formula & space group & system & functional & computed widest band gap in the vicinity of the Fermi level [eV] & computed HOMO-LUMO energy gap ΔEHL [eV] & measured \\
\hline
tetragonal strontium molybdate & - & - & HSE06 hybrid DFT & 5.183 & 5.183 & - \\
gallium oxide (Ga2O3) & R3m & neutral O monovacancy (VO) (site 2 of 3), 35-atom supercell & GW (G0W0 from r2SCAN) & 3.759 & 3.759 & undoped Ga2O3 (beta (monoclinic), C2/m): band gap = 4.7 eV (XPS O 1s energy loss) \\
Ga3Al3PAs5 & Pmm2 & Zn at the Ga position (ZnGa) (next to 3 As and 1 P), 1-in-6 replacement & EV93 & 1.557 & 0.000 & - \\
orthorhombic barium orthosilicate & Pnma & Ca at the Ba position (CaBa) (7-fold site), 1-in-8 replacement & evGW0@r2SCAN & 7.094 & 7.094 & - \\
rhombohedral indium oxide & - & Se at the O position (SeO), 1-in-24 replacement & HSEsol & 1.678 & 1.678 & undoped In2O3 (corundum type, R-3c): band gap = 3.0 eV (approximate) \\
CdZn2S3 & R3m & neutral Zn monovacancy (VZn) (site 1 of 2), 24-atom supercell & r2SCAN+D3(BJ)-ATM & 2.169 & 0.000 & - \\
wolframite-type indium vanadate & P2/c & Rh at the In position (Rh_{In}), 1-in-4 replacement & DFT (PBEsol) & 0.726 & 0.726 & - \\
Zn2SeTe & Cm & neutral Li interstitial, 36-atom cell & HSE06 hybrid DFT & 1.961 & 0.000 & undoped ZnSe0.5Te0.5 (alloy, F-43m): band gap = 2.3 eV \\